r2SCAN meta-GGA run on AgGaS2 [P3m1] finished: volume = 18.9 Å³/atom; vs experiment: AgGaS2 (I-42d): volume 21.30 Å³/atom (diffraction)
r2SCAN meta-GGA run on MgZnC [F-43m], 1 + 1 superlattice finished: average electron effective mass = 0.10 m_e
MS0 run on CoCr6Rh [Pm-3], 1/1 superlattice (remark: doubtful) finished: volume = 11.9 Å³/atom
HSE06 hybrid DFT run on CrB-type GeY [Cmcm] finished: density of electronic states g(E) within roughly 0.4 eV on either side of the Fermi level = 0.396 states/eV per atom
GGA-PBEsol run on AgCo3NbTa [R3m] finished: volume = 13.4 Å³/atom
PET-OMat-S (machine-learned potential) run on Ir2Pt2W [P4/m], 1/1 superlattice finished: arithmetic mean of the Voigt and Reuss shear moduli = 144.4 GPa, Young's modulus E in the Hill approximation = 374.7 GPa, Voigt-Reuss-Hill Poisson ratio ν_VRH = 0.297, v_L (polycrystal) = 4.878 km/s, isotropic aggregate V_S = 2.622 km/s, Debye temperature derived from elastic moduli = 352.2 K
PBEsol+D3(BJ) run on AgBaBi [P63/mmc] finished: calculated electronic band gap = 0.00 eV
GGA-PBEsol run on AlCoNiTa [P3m1], 3/3 superlattice finished: bulk modulus B = 213 GPa
SG4 run on IrMgTiZn [F-43m] finished: density of electronic states g(E) within roughly 0.4 eV on either side of the Fermi level = 0.648 states/eV per atom
GGA-PBEsol run on Co3GaSc4 [P4/mmm] finished: volume = 15.5 Å³/atom
HSE06 hybrid DFT run on cubic calcium metagermanate perovskite finished: volume = 10.4 Å³/atom; vs experiment: CaGeO3 (Pnma): volume 10.32 Å³/atom (diffraction)
HSE06+D3 run on lutetium oxybromide, sheet, two monolayers in the same orientation, bromine above bromine finished: E_vac − E_CBM = 2.85 eV
TASK run on Ba2CPNI2 [Cm] finished: photon energy at which the absorption coefficient reaches 10 μm⁻¹ = 3.887 eV, optical reflectance for 589 nm light = 10.42 %, index of refraction n for 589 nm light = 1.954, imaginary refractive index (589 nm) = 0.000, index of refraction n for 193 nm light = 1.908, imaginary refractive index (193 nm) = 0.506
GGA-PBEsol run on AsCu3KPRb2 [R3m] finished: formation energy from the elements = -0.25 eV/atom
HSE06 hybrid DFT run on A15 niobium-germanium finished: calculated electronic band gap = 0.00 eV; vs experiment: band gap 0 eV (A15, a metal, no gap)
MACE-MPA-0 (machine-learned potential) run on Co3Ge2PtSi2Zr2 [Pmm2], 1/1 superlattice finished: bulk modulus B = 178 GPa